{"formula": "(100)-oriented tetragonal MgF2 surface", "case": "6.9 Å thick film", "xc": "DFT-PBEsol", "ionization potential [eV]": 9.5}
{"formula": "wurtzite GaAs", "sg": "P63mc", "case": "(10-10) surface, 10.4 Å film", "xc": "HSE06@PBE", "ionization potential [eV]": 5.2, "experiment": "GaAs (F-43m): ionisation energy = 5.56 eV"}
{"formula": "(11-20)-oriented ordered InP0.5Sb0.5 surface", "sg": "P3m1, no. 156", "case": "8.7 Å thick film", "xc": "DFT-PBEsol", "ionization potential [eV]": 5.0}
{"formula": "Ga3As2Sb", "sg": "I-4m2", "case": "(100) surface, 6.2 Å film", "xc": "r2SCAN+D3(BJ)", "ionization potential [eV]": 4.8}
{"formula": "α-SnSe", "case": "2D form, 1-layer-thick film", "xc": "DFT-PBE", "ionization potential [eV]": 4.6, "experiment": "SnSe (orthorhombic (GeS-type, Pnma)): ionisation energy = 4.92 eV ((100) face, XPS secondary cut-off)"}
{"formula": "Al4PN3", "case": "2D form", "xc": "DFT (LDA)", "ionization potential [eV]": 5.0}
{"formula": "(001)-oriented CsReN2F2 surface", "sg": "C2/c, no. 15", "case": "12.2 Å thick film", "xc": "PBE0@PBE", "ionization potential [eV]": 6.1}
{"formula": "Si3GeC2O4", "sg": "C2", "case": "sheet, 2 layers", "xc": "PBE+D3(BJ)", "remark": "doubtful", "ionization potential [eV]": 6.2}